Computed values

LaGaTe3 (P3m1), neutral vacancy on the La sublattice (V(La)), 35-atom cell, from the pure elements
functional: PBE+D3(BJ)
formation enthalpy: 5.66 eV

anti-CdI2-type ditantalum carbide
functional: SevenNet-0 (machine-learned potential)
V/N: 14.0 Å^3/atom
measured: volume 13.77 Å³/atom (293 K, diffraction)

FeCoTe2, Cu substituting for Fe in a sheet, under +0.75% of biaxial strain in its plane, 11.1% Cu
functional: DFT (PBEsol)
remark: doubtful: the cells may be in different spin or electronic states, so their differences needn't come from the stated change
DOS within ~0.4 eV of EF: 0.975 states/eV per atom
spin polarisation near the Fermi level: 9.58 %
total magnetization of the cell: 4.09 Bohr magnetons
maximum spin magnetic moment on a single atom: 1.671 Bohr magnetons

WMoSi4 (C2/m), (100) surface, 3.9 Å film
functional: PET-OMAD-S (machine-learned potential)
surface energy γ: 2.44 J/m2